First-principles data

| Crystal | Symmetry | System | expt. | Method | Volume [Å³ per atom] |
|---|---|---|---|---|---|
| NpCu₄Al₈ | I4/mmm | biaxially strained by +1.5% in the (001) plane | - | r2SCAN meta-GGA | 15.3 |
| CdSiAsN | I2₁2₁2₁ | - | - | DFT (PBEsol) | 17.3 |
| ZnHgV2O7 | C2 | C2 order with 100% unlike pairs | - | PET-MAD-S 1.6 (machine-learned potential) | 13.1 |
| MoPd₃Si₂ | P4/mmm | - | - | r2SCAN meta-GGA | 14.2 |
| Ti₂MoCo₆Al₃ | P4/mmm | - | - | MACE-MPA-0 (machine-learned potential) | 12.4 |
| Sn₃Nb₂SSe₉ | P3m1 | - | - | r2SCAN+rVV10 | 24.3 |
| Ti₃MnPd₄ | P4/mmm | biaxially strained by -0.8% in the (001) plane | - | PET-OMat-S (machine-learned potential) | 15.0 |
| AgCuAl₂Te₄ | I4̄ | - | - | AM05 | 29.1 |
| Rb2NaCoH6 | P-3m1 | - | - | DFT-LDA | 15.4 |
| Sr₂Ni₆Sn | C2/m | [100] axis strained uniaxially by -1% | - | SevenNet-l3i5 (machine-learned potential) | 16.9 |
| Ir₇Pd₂ | P3̄1m | - | - | PET-OMat-S (machine-learned potential) | 14.7 |
| Rb₂NbO₃F | I4mm | - | - | vdW-DF2 | 17.6 |
| CaCoNiSn2 | I-4m2 | - | - | r2SCAN meta-GGA | 20.4 |
| MnFeNi₄Ga₂ | P4/mmm | [001] axis strained uniaxially by +2% | - | r2SCAN meta-GGA | 11.8 |
| Pt | R-3m | - | Pt (Fm-3m): volume 15.08 Å³/atom (diffraction) | OFR2 | 15.2 |
| PbHg₄S₃Se₂ | C2/m | - | - | DFT (PBEsol) | 22.3 |